PBE+D3(BJ) predicts that Br$_{6}$CsRbSn (F-43m, no. 216) has an arithmetic mean of the Voigt and Reuss shear moduli of 6.82 GPa, a VRH Young's modulus of 17.43 GPa, an elastic stiffness constant C$_{11}$ of 18.94 GPa, an elastic stiffness constant C$_{12}$ of 10.16 GPa and an elastic stiffness constant C$_{44}$ of 9.16 GPa.
PET-MAD-S 1.6 (machine-learned potential) gives Pb5Ge3Si2 (Cm) an arithmetic mean of the Voigt and Reuss shear moduli of 21.63 GPa and a VRH Young's modulus of 56.18 GPa.
In experiments on BN (phase not stated), the Young's modulus is 33.9 GPa (ceramic, 296 K, hot-pressed, perpendicular orientation). In experiments on BN (zincblende, F-43m), the shear modulus is 410 GPa (ceramic, resonance ultrasound spectroscopy with micromechanics correction). rev-vdW-DF2 predicts that BN (P-6m2) has an arithmetic mean of the Voigt and Reuss shear moduli of 96.32 GPa, a VRH Young's modulus of 235.1 GPa, an elastic stiffness constant C$_{11}$ of 889.1 GPa, an elastic stiffness constant C$_{12}$ of 201.2 GPa and an elastic stiffness constant C$_{13}$ of -0.58 GPa.
MACE-MPA-0 (machine-learned potential) predicts that ordered Na$_{0.75}$Li$_{0.25}$Cl (P-43m, no. 215) has an arithmetic mean of the Voigt and Reuss shear moduli of 4.04 GPa, a VRH Young's modulus of 11.32 GPa, an elastic stiffness constant C$_{11}$ of 21.16 GPa, an elastic stiffness constant C$_{12}$ of 18.02 GPa, an elastic stiffness constant C$_{44}$ of 7.45 GPa and a Poisson's ratio from the Hill-averaged bulk and shear moduli of 0.401.
SevenNet-l3i5 (machine-learned potential) predicts that Ge$_{2}$N$_{8}$Si$_{3}$Sn (C2, no. 5) has an arithmetic mean of the Voigt and Reuss shear moduli of 95.27 GPa, a VRH Young's modulus of 247.3 GPa, a Poisson's ratio from the Hill-averaged bulk and shear moduli of 0.298, a Vickers hardness H$_{V}$ from an empirical formula of 14.38 GPa, a longitudinal wave speed c$_{L}$ in a polycrystal of 8.287 km s⁻¹ and a transverse wave speed c$_{T}$ in a polycrystalline solid of 4.445 km s⁻¹.
MACE-MPA-0+D3(BJ) (machine-learned potential) predicts that BeCd$_{2}$HgS$_{4}$ (Pmm2, no. 25) has an arithmetic mean of the Voigt and Reuss shear moduli of 19.73 GPa and a VRH Young's modulus of 53.44 GPa.
GGA-PBEsol predicts that HgSSeZn (Pmm2, no. 25) has an arithmetic mean of the Voigt and Reuss shear moduli of 21.15 GPa, a VRH Young's modulus of 57.06 GPa, a Poisson's ratio from the Hill-averaged bulk and shear moduli of 0.349, a longitudinal wave speed c$_{L}$ in a polycrystal of 3.712 km s⁻¹, a transverse wave speed c$_{T}$ in a polycrystalline solid of 1.789 km s⁻¹ and a θ$_{D}$^el of 208.5 K.
PET-OMat-S (machine-learned potential) predicts that K$_{2}$MoO$_{6}$Zr (P4/mmm, no. 123) has an arithmetic mean of the Voigt and Reuss shear moduli of 92.39 GPa, a VRH Young's modulus of 227.1 GPa, an elastic stiffness constant C$_{11}$ of 336.4 GPa, an elastic stiffness constant C$_{12}$ of 58.08 GPa, an elastic stiffness constant C$_{13}$ of 56.06 GPa and an elastic stiffness constant C$_{33}$ of 253.9 GPa.
PET-MAD-S 1.6 (machine-learned potential) predicts that Ti2VCN2 (Imm2) has an arithmetic mean of the Voigt and Reuss shear moduli of 153.0 GPa and a VRH Young's modulus of 385.2 GPa.
GGA-PBEsol gives AgCl$_{2}$Na (P4/mmm, no. 123) an arithmetic mean of the Voigt and Reuss shear moduli of 13.10 GPa, a VRH Young's modulus of 35.57 GPa, an elastic stiffness constant C$_{11}$ of 57.40 GPa, an elastic stiffness constant C$_{12}$ of 39.67 GPa and an elastic stiffness constant C$_{13}$ of 27.21 GPa.
SevenNet-l3i5 (machine-learned potential) predicts that CuVAsO6 (Cc) has an arithmetic mean of the Voigt and Reuss shear moduli of 24.15 GPa and a VRH Young's modulus of 62.96 GPa.
PET-OMat-S (machine-learned potential) gives WFe2Al (I4/mmm) (remark: doubtful) an arithmetic mean of the Voigt and Reuss shear moduli of 49.76 GPa, a VRH Young's modulus of 139.0 GPa, a highest Γ-point phonon frequency of the simulation cell of 353.5 cm-1, a Poisson's ratio from the Hill-averaged bulk and shear moduli of 0.397, a longitudinal wave speed c$_{L}$ in a polycrystal of 5.217 km s⁻¹ and a transverse wave speed c$_{T}$ in a polycrystalline solid of 2.155 km s⁻¹.
Stillinger-Weber (force field) predicts that ordered Hg$_{0.5}$Cd$_{0.5}$Se (P3m1, no. 156) has an arithmetic mean of the Voigt and Reuss shear moduli of 24.62 GPa, a VRH Young's modulus of 63.89 GPa, an elastic stiffness constant C$_{11}$ of 87.38 GPa, an elastic stiffness constant C$_{12}$ of 36.97 GPa, an elastic stiffness constant C$_{13}$ of 33.35 GPa and an elastic stiffness constant C$_{33}$ of 91.06 GPa.
MACE-MPA-0 (machine-learned potential) predicts that BaO$_{6}$Ru$_{2}$Sr (P4/mmm, no. 123) has an arithmetic mean of the Voigt and Reuss shear moduli of 58.92 GPa, a VRH Young's modulus of 157.9 GPa, an elastic stiffness constant C$_{11}$ of 225.9 GPa, an elastic stiffness constant C$_{12}$ of 135.0 GPa, an elastic stiffness constant C$_{13}$ of 131.9 GPa and an elastic stiffness constant C$_{33}$ of 232.3 GPa.
PET-OMat-S (machine-learned potential) predicts that CdCoF$_{4}$ (Cmmm, no. 65) has an arithmetic mean of the Voigt and Reuss shear moduli of 26.99 GPa and a VRH Young's modulus of 73.35 GPa.
MACE-MPA-0 (machine-learned potential) predicts that ordered HgS$_{0.75}$Se$_{0.25}$ (P3m1, no. 156) has an arithmetic mean of the Voigt and Reuss shear moduli of 13.97 GPa, a VRH Young's modulus of 38.00 GPa, an elastic stiffness constant C$_{11}$ of 64.67 GPa, an elastic stiffness constant C$_{12}$ of 38.62 GPa, an elastic stiffness constant C$_{13}$ of 30.98 GPa and an elastic stiffness constant C$_{33}$ of 78.39 GPa.
PET-OMat-S (machine-learned potential) gives AlAsGaSb (Cm, no. 8) an arithmetic mean of the Voigt and Reuss shear moduli of 32.13 GPa, a VRH Young's modulus of 80.29 GPa, a Poisson's ratio from the Hill-averaged bulk and shear moduli of 0.249, a Vickers hardness H$_{V}$ from an empirical formula of 4.851 GPa, a longitudinal wave speed c$_{L}$ in a polycrystal of 4.609 km s⁻¹ and a transverse wave speed c$_{T}$ in a polycrystalline solid of 2.663 km s⁻¹.
MACE-MPA-0+D3(BJ) (machine-learned potential) gives BaSe (Fm-3m, no. 225) (using the BaS cell parameters) an arithmetic mean of the Voigt and Reuss shear moduli of 28.83 GPa, a VRH Young's modulus of 74.50 GPa, an elastic stiffness constant C$_{11}$ of 141.8 GPa, an elastic stiffness constant C$_{12}$ of 18.77 GPa, an elastic stiffness constant C$_{44}$ of 16.41 GPa and a Poisson's ratio from the Hill-averaged bulk and shear moduli of 0.292.
PET-OMAD-S+D3(BJ) (machine-learned potential) predicts that InGa4Sb5 (I-4m2) has an arithmetic mean of the Voigt and Reuss shear moduli of 23.93 GPa, a VRH Young's modulus of 62.18 GPa, an elastic stiffness constant C$_{11}$ of 88.94 GPa, an elastic stiffness constant C$_{12}$ of 23.95 GPa, an elastic stiffness constant C$_{13}$ of 41.60 GPa and an elastic stiffness constant C$_{33}$ of 72.41 GPa.
PET-OMAD-S (machine-learned potential) predicts that ordered Hf$_{0.625}$Zr$_{0.375}$N (Cm, no. 8) has an arithmetic mean of the Voigt and Reuss shear moduli of 146.0 GPa, a VRH Young's modulus of 368.4 GPa, a Poisson's ratio from the Hill-averaged bulk and shear moduli of 0.261, a longitudinal wave speed c$_{L}$ in a polycrystal of 6.265 km s⁻¹, a transverse wave speed c$_{T}$ in a polycrystalline solid of 3.562 km s⁻¹ and a θ$_{D}$^el of 521.9 K.
MACE-MPA-0 (machine-learned potential) predicts that GaAlPSb (P3m1) has an arithmetic mean of the Voigt and Reuss shear moduli of 30.11 GPa, a VRH Young's modulus of 78.09 GPa, an elastic stiffness constant C$_{11}$ of 99.88 GPa, an elastic stiffness constant C$_{12}$ of 43.67 GPa, an elastic stiffness constant C$_{13}$ of 39.50 GPa and an elastic stiffness constant C$_{33}$ of 134.1 GPa.
MACE-MPA-0 (machine-learned potential) gives Ru$_{2}$TiW (P4/mmm, no. 123) an arithmetic mean of the Voigt and Reuss shear moduli of 122.4 GPa, a VRH Young's modulus of 320.4 GPa, an elastic stiffness constant C$_{11}$ of 436.9 GPa, an elastic stiffness constant C$_{12}$ of 145.7 GPa, an elastic stiffness constant C$_{13}$ of 219.4 GPa and an elastic stiffness constant C$_{33}$ of 496.4 GPa.
SevenNet-0 (machine-learned potential) predicts that O$_{6}$PbSrTi$_{2}$ (Fm-3m, no. 225) (using the BaSrTi$_{2}$O$_{6}$ cell parameters) has an arithmetic mean of the Voigt and Reuss shear moduli of 86.42 GPa, a VRH Young's modulus of 217.9 GPa, an elastic stiffness constant C$_{11}$ of 259.6 GPa, an elastic stiffness constant C$_{12}$ of 97.54 GPa, an elastic stiffness constant C$_{44}$ of 90.24 GPa and a Poisson's ratio from the Hill-averaged bulk and shear moduli of 0.260.
As measured, Si (Fd-3m) has a shear modulus of 68.9 GPa, a Young's modulus of 161 GPa (polycrystal), a C11 of 166 GPa (cubic, single crystal, 298 K), a C12 of 64 GPa (cubic, single crystal, 298 K, adiabatic) and a C44 of 79.6 GPa (diamond, single crystal, pure). GGA-PBE predicts that c-Si has an arithmetic mean of the Voigt and Reuss shear moduli of 62.69 GPa, a VRH Young's modulus of 152.3 GPa, an elastic stiffness constant C$_{11}$ of 153.2 GPa, an elastic stiffness constant C$_{12}$ of 56.79 GPa and an elastic stiffness constant C$_{44}$ of 74.75 GPa.
SevenNet-0 (machine-learned potential) predicts that Al$_{7}$N$_{8}$Y (Cmmm, no. 65) has an arithmetic mean of the Voigt and Reuss shear moduli of 145.9 GPa and a VRH Young's modulus of 371.0 GPa.
PBE+D3(BJ) gives STeW (P-6m2, no. 187) an arithmetic mean of the Voigt and Reuss shear moduli of 43.71 GPa, a VRH Young's modulus of 104.8 GPa, an elastic stiffness constant C$_{11}$ of 185.7 GPa, an elastic stiffness constant C$_{12}$ of 51.48 GPa, an elastic stiffness constant C$_{13}$ of 12.91 GPa and an elastic stiffness constant C$_{33}$ of 69.89 GPa.
GGA-PBEsol predicts that 3C-CGe has an arithmetic mean of the Voigt and Reuss shear moduli of 151.2 GPa, a VRH Young's modulus of 357.1 GPa, an elastic stiffness constant C$_{11}$ of 328.1 GPa, an elastic stiffness constant C$_{12}$ of 115.6 GPa and an elastic stiffness constant C$_{44}$ of 191.5 GPa.
MACE-MPA-0 (machine-learned potential) gives CdPt3 (Pm-3m) an arithmetic mean of the Voigt and Reuss shear moduli of 58.03 GPa, a VRH Young's modulus of 156.4 GPa, an elastic stiffness constant C$_{11}$ of 220.6 GPa, an elastic stiffness constant C$_{12}$ of 145.7 GPa, an elastic stiffness constant C$_{44}$ of 77.83 GPa and a Poisson's ratio from the Hill-averaged bulk and shear moduli of 0.347.
MEAM (force field) predicts that FeMn$_{2}$Ni$_{9}$ (P4/mmm, no. 123) has an arithmetic mean of the Voigt and Reuss shear moduli of 77.84 GPa, a VRH Young's modulus of 204.0 GPa, an elastic stiffness constant C$_{11}$ of 250.0 GPa, an elastic stiffness constant C$_{12}$ of 143.8 GPa, an elastic stiffness constant C$_{13}$ of 142.8 GPa and an elastic stiffness constant C$_{33}$ of 254.2 GPa.
GGA-PBE predicts that Sn2SSe (R-3m) has an arithmetic mean of the Voigt and Reuss shear moduli of 29.75 GPa, a VRH Young's modulus of 74.73 GPa, an elastic stiffness constant C$_{11}$ of 88.73 GPa, an elastic stiffness constant C$_{12}$ of 26.66 GPa, an elastic stiffness constant C$_{13}$ of 38.08 GPa and an elastic stiffness constant C$_{33}$ of 75.96 GPa.
MACE-MPA-0 (machine-learned potential) predicts that AuBi$_{2}$CuFe$_{2}$ (P-4m2, no. 115) (remark: doubtful: it relaxed to a cell whose proportions differ from the given one's by over 8%) has an arithmetic mean of the Voigt and Reuss shear moduli of 21.34 GPa, a VRH Young's modulus of 58.55 GPa, an elastic stiffness constant C$_{11}$ of 85.57 GPa, an elastic stiffness constant C$_{12}$ of 72.64 GPa, an elastic stiffness constant C$_{13}$ of 65.46 GPa and an elastic stiffness constant C$_{33}$ of 109.6 GPa.
PET-OMat-S (machine-learned potential) gives B$_{4}$VZr$_{3}$ (Pm, no. 6) an arithmetic mean of the Voigt and Reuss shear moduli of 141.3 GPa, a VRH Young's modulus of 335.7 GPa, a Poisson's ratio from the Hill-averaged bulk and shear moduli of 0.188, a longitudinal wave speed c$_{L}$ in a polycrystal of 7.755 km s⁻¹, a transverse wave speed c$_{T}$ in a polycrystalline solid of 4.807 km s⁻¹ and a θ$_{D}$^el of 680.1 K.